Calculated properties

r2SCAN+D4 run on gallium(III) antimonide (GaSb) finished: effective mass of electrons = 0.03 m₀; vs measured: electron mass 0.042 m_e
PBE+D3(BJ) run on cubic indium digermanate, +1% biaxial strain in the (110) plane finished: effective mass of electrons = 0.18 m₀
PBE run on potassium scandium hafnium oxide (KScHf2O6) in Amm2, at 15 GPa (remark: doubtful) finished: effective mass of electrons = 2.82 m₀
r2SCAN+D3(BJ) run on Al6N5P in Cm finished: effective mass of electrons = 0.30 m₀
MS2 run on Hf2ZrTiO8 in Cmm2, -1% uniaxial strain along [100] (remark: doubtful) finished: effective mass of electrons = 1.51 m₀
PBEsol run on Cs3RbClI3 in R-3m finished: effective mass of electrons = 0.35 m₀
PBE run on cadmium zinc telluride (CdZn2Te3) in Cm, Cm order with 44% unlike pairs finished: effective mass of electrons = 0.07 m₀
PBEsol run on cadmium zinc sulfide (Cd2ZnS3) in C2, +2% biaxial strain in the (001) plane, other dimensions held finished: effective mass of electrons = 0.12 m₀
PBEsol run on antifluorite K2Se in Fm-3m, -1.5% biaxial strain in the (001) plane finished: effective mass of electrons = 0.32 m₀
PBEsol run on magnesium zinc selenide (MgZnSe2) in P3m1 finished: effective mass of electrons = 0.13 m₀
PBEsol run on Si2GeO6 in C222 finished: effective mass of electrons = 0.54 m₀
r2SCAN+D3(BJ) run on Cd3Br4Cl2 in P-1, -3.6% biaxial strain in the (100) plane finished: effective mass of electrons = 0.31 m₀
r2SCAN+D4 run on strontium zincate (SrZnO2) in Pnma finished: effective mass of electrons = 0.34 m₀
PBE run on lead tin titanium oxide (Pb2SnTiO6) in P4/mmm (remark: doubtful) finished: effective mass of electrons = 0.75 m₀
PBEsol run on zinc metavanadate (ZnV2O6) in C2, +1.5% uniaxial strain along [001] finished: effective mass of electrons = 3.17 m₀
PBEsol run on rutile nickel difluoride in P42/mnm finished: effective mass of electrons = 2.04 m₀